Comparing methods with experiment: lattice constant a

half-Heusler ZrNiSn (F-43m). Calculations give 6.15 Å with PBE, 6.015 Å with LDA, 6.07 Å with PBEsol, 6.115 Å with r2SCAN and 6.094 Å with PBE0. In the lab it is 6.109 Å (neutron powder diffraction), 6.11 Å (half-Heusler, MgAgAs type), 6.121 Å (powder XRD) and 6.099 Å (diffraction).

TlAgSe2 (P-31m). Calculations give 10.19 Å with OFR2, 10.24 Å with revTPSS, 10.33 Å with HSE06, 10.17 Å with PBEsol and 10.12 Å with vdW-DF-cx. In the lab it is 9.7 Å (298 K).

B2 CeMg. Calculations give 3.847 Å with PBE. Measurements give 3.906 Å (CsCl type).

Mn3TeO6 (R-3). Calculations give 8.824 Å with PBEsol, 8.984 Å with PBE+U and 8.863 Å with r2SCAN. In the lab it is 8.875 Å (Mg3TeO6 type, X-ray diffraction), 8.867 Å (293 K, diffraction), 8.868 Å (trigonal corundum-related, Mg3TeO6 type, 300 K, powder diffraction) and 8.852 Å (5 K, neutron powder diffraction).

S (R-3). Calculations give 10.72 Å with r2SCAN+D3(BJ). In the lab it is 10.818 Å (diffraction), 10.766 Å (183 K, diffraction) and 10.9 Å (rhombohedral).

AmP (Fm-3m). Calculations give 5.632 Å with PBEsol. In the lab it is 5.711 Å and 5.711 Å (NaCl type).

Zr6BI12 (R-3). Calculations give 14.84 Å with r2SCAN. Measurements give 14.534 Å (diffraction).

ThNi2P2 (P4/nmm). Calculations give 4.107 Å with r2SCAN. Experiment gives 4.085 Å (Guinier X-ray powder diffraction).